First-principles data

## trigonal HfPt2Se6 in P-3m1, No. 164, at 8 GPa
rVV10 results
calculated band gap: 0.00 eV

## SnSi5 in Imm2
PBEsol results
volume: 22.1 Å³/atom

## monoclinic Mg2Hg4S3Se3 in P2/m, No. 10
r2SCAN results
energy of formation: -0.53 eV/atom

## rhombohedral K3ScCl6 in R-3, No. 148
WC results
calculated band gap: 4.18 eV

## trigonal W3MoS2Se6 in P3m1, No. 156, +0.75% biaxial strain in the (0001) plane
HSE06+D3(BJ) results
calculated smallest direct gap: 1.148 eV
energy relative to the unstrained cell: 1.842 meV/atom
mean in-plane stress, positive in tension: 2.121 GPa

## rhombohedral gallium oxide in R3m, No. 160, -1.5% biaxial strain in the (0001) plane
r2SCAN results
energy relative to the unstrained cell: 8.069 meV/atom
mean in-plane stress, positive in tension: -8.219 GPa

## tetragonal CsKCaH4 in I4mm, No. 107
PET-OMAD-S+D3(BJ) (machine-learned potential) results
lowest optical phonon at the zone centre (negative if imaginary): 67.59 cm⁻¹

## tetragonal Fe2PdPt in I-4m2, No. 119
EAM (force field) results
highest zone-centre vibration of the computed cell: 243.4 cm⁻¹

## rhombohedral TiSi3C4 in R3m, No. 160
PET-MAD-S 1.6 (machine-learned potential) results
energy of formation: -0.28 eV/atom

## orthorhombic Ru5Rh3 in Amm2, No. 38
r2SCAN results
lattice constant a: 4.280 Å
lattice constant b: 5.405 Å
lattice constant c: 9.380 Å
density: 12.46 g/cm³
mean distance to the nearest neighbour: 2.643 Å

## trigonal Ba3NbSn2O9 in P-3m1, No. 164
r2SCAN results
volume: 14.6 Å³/atom

## Ta2O5 in C2/m, -1% biaxial strain in the (100) plane
r²SCAN+D3(BJ)-ATM+SOC results
volume: 16.7 Å³/atom
experiment: unstrained Ta2O5 (Pmmm): volume = 12.73 Å³/atom (diffraction)

## hexagonal CaCdNH in P63mc, No. 186
r2SCAN results
hole mass (harmonic mean over directions): 0.928 m_e

## orthorhombic Si2CGe in Pmm2, No. 25, -2.25% uniaxial strain along [010]
vdW-DF results
volume: 16.4 Å³/atom

## Y3Ru2In in P4/mmm, +2% biaxial strain in the (110) plane, other dimensions held
PBEsol results
lowest optical phonon at the zone centre (negative if imaginary): 57.99 cm⁻¹

## cubic strontium oxide in F-43m, No. 216, on the lattice of BaO
LDA results
static permittivity: 8.7
experiment: unstrained SrO (Fm-3m): static permittivity = 13.3 (273 K, dielectric measurement at 2 MHz)

## CuSc4C2S in P-6m2
PET-OMat-S (machine-learned potential) results
energy of formation: -0.83 eV/atom

## BaSrRh4Ge2As2 in Amm2
HSE06 results
volume: 20.4 Å³/atom

## orthorhombic Sr2Zn2Al in Immm, No. 71
PBEsol results
volume: 25.5 Å³/atom

## monoclinic Sn5Si3 in Cm, No. 8
HSE06 results
calculated smallest direct gap: 0.376 eV

## cubic copper(I) tetracyanoborate in P-43m, No. 215, -1.2% biaxial strain in the (111) plane
LDA results
calculated smallest direct gap: 3.557 eV

## trigonal CaMg5As4 in P-3m1, No. 164
HSE12 results
elastic Debye temperature: 353.4 K

## arsenopyrite-type FeSbS
vdW-DF-cx results
calculated smallest direct gap: 0.661 eV

## tetragonal Ba2ZnCd in P4/mmm, No. 123
PBEsol results
resistivity times mean free path, ρλ (in the basal plane): 14.73 10⁻¹⁶ Ω m²
resistivity times mean free path, ρλ (along c): 14.21 10⁻¹⁶ Ω m²
Poisson's ratio (Hill average): 0.220
longitudinal speed of sound in a polycrystal: 2.898 km/s
transverse speed of sound in a polycrystal: 1.736 km/s
elastic Debye temperature: 176.7 K